## CsAcSe2 (P63/mmc), on the lattice of CsAcS2
LDA results
lowest optical phonon at the zone centre (negative if imaginary): 36.34 cm⁻¹
mean electronic relative permittivity: 5.634
long-wavelength refractive index (mean over directions): 2.374
birefringence (extraordinary less ordinary index): -0.141

## Zn4SSeTe2 (I-42m)
Stillinger-Weber (force field) results
shear modulus (Hill average): 32.88 GPa
Young's modulus (Hill average): 87.02 GPa
elastic constant C11: 121.9 GPa
elastic constant C12: 73.35 GPa
elastic constant C13: 62.68 GPa
elastic constant C33: 103.7 GPa

## orthorhombic CdCaO2 (No. 62)
MACE-MPA-0 (machine-learned potential) results
lowest optical phonon at the zone centre (negative if imaginary): -53.36 cm⁻¹

## rhombohedral LaLiNBr (No. 160)
PET-OMAD-S+D3(BJ) (machine-learned potential) results
lowest optical phonon at the zone centre (negative if imaginary): 33.46 cm⁻¹
mean lattice thermal conductivity at 300 K: 2.183 W/(m K)
lattice thermal conductivity across the c axis at 300 K: 2.924 W/(m K)
lattice thermal conductivity along the c axis at 300 K: 0.701 W/(m K)
mean lattice thermal conductivity at 300 K with a single isotope of each element: 2.194 W/(m K)

## rhombohedral SnRh5 (No. 155)
MACE-MPA-0 (machine-learned potential) results
formation energy: -0.14 eV per atom

## TaTiGe (P-62m), on the lattice of ZrTiGe
r²SCAN results
remark: doubtful
resistivity from phonons at 300 K (in the basal plane): 197.5 μΩ cm
resistivity from phonons at 300 K (along c): 315.5 μΩ cm
electron-phonon coupling constant λ: 0.604
electrons' mean free path at 300 K: 1.534 nm

## orthorhombic AlZn2Ag3 (No. 65)
HSE03 results
lowest optical phonon at the zone centre (negative if imaginary): 34.94 cm⁻¹

## rhombohedral nickel(II) stannate (No. 148), uniaxial strain ∥ [11-20]: -0.75%
r²SCAN results
largest spin moment on one atom: 1.691 μB
energy relative to the unstrained cell: 0.441 meV/atom
uniaxial stress, positive in tension: -1.690 GPa

## monoclinic TiHfS4 (No. 15)
TPSS results
remark: doubtful: it includes the strain energy of another functional's geometry
formation energy: -1.46 eV per atom

## Mg3TeS2 (Cmc21)
r²SCAN results
density: 2.843 g/cm³
mean distance to the nearest neighbour: 2.511 Å
lattice constant a: 12.65 Å
lattice constant b: 7.246 Å
lattice constant c: 6.743 Å
mean distance from Te to its 4 nearest neighbours: 2.786 Å

## orthorhombic Sc4NSe3 (No. 65)
GGA-PBEsol results
resistivity at 300 K: 48.6 μΩ cm

## monoclinic Pt5Ta (No. 12)
r²SCAN results
lattice constant a: 8.988 Å
lattice constant b: 3.898 Å
lattice constant c: 5.628 Å
density: 20.62 g/cm³
mean distance to the nearest neighbour: 2.741 Å
β of the conventional cell: 109.2 °

## monoclinic ScBrI2 (No. 12)
DD-r²SCANH results
calculated band gap: 2.89 eV

## cubic Co3Si (No. 221)
LDA results
calculated band gap: 0.00 eV
experimental value: Co3Si (phase not stated): band gap 0 eV (metallic, no gap)

## tetragonal lithium gallium oxide (No. 122)
GGA-PBEsol results
calculated band gap: 3.24 eV
experimental value: LiGaO2 (Pna21): optical gap 5.6 eV (at an unstated temperature, on a sample made by ion exchange)

## orthorhombic Sn3SiGe4 (No. 38), (100) biaxial strain, ε = +1%
optB88-vdW results
density of states within about 0.2 eV of the Fermi level: 0.091 states/eV per atom

## rhombohedral Zn2Hg3S5 (No. 160)
LDA results
remark: doubtful: it includes the strain energy of another functional's geometry
formation energy: -0.46 eV per atom

## monoclinic NbTaMg4N6 (No. 8)
GGA-PBEsol results
static dielectric constant: 10.5

## rhombohedral Ga7P5Sb2 (No. 160)
r²SCAN results
volume: 22.6 Å³ per atom

## rhombohedral RuNa2Cl6 (No. 148), at the lattice parameters of Na2RuBr6
GGA-PBEsol results
net magnetic moment: 0.22 μB per atom

## orthorhombic Mg2TeO5 (No. 63)
r²SCAN results
formation energy: -2.08 eV per atom

## monoclinic Sn2Pb2SeSTe2 (No. 6)
LDA results
lowest optical phonon at the zone centre (negative if imaginary): 22.75 cm⁻¹

## hexagonal TiLiNO (No. 187)
GGA-PBEsol results
hole mass (harmonic mean over directions): 1.128 m_e
shear modulus (Hill average): 72.59 GPa
Young's modulus (Hill average): 192.6 GPa
elastic constant C11: 251.2 GPa
elastic constant C12: 201.8 GPa

## trigonal TiNaKF6 (No. 149), (10-10) biaxial strain, ε = +2%
HSE results
calculated smallest direct gap: 7.300 eV